Computed values

With SCAN, we obtain for ordered In0.5Ga0.5N (R3m, no. 160) a calculated widest band gap in the vicinity of the Fermi level of 0.471 eV and a calculated ε(lowest unoccupied) − ε(highest occupied) of 0.471 eV. Experimentally, In0.5Ga0.5N (alloy, wurtzite, P63mc) has a band gap of 1.75 eV (film, 295 K, optical absorption).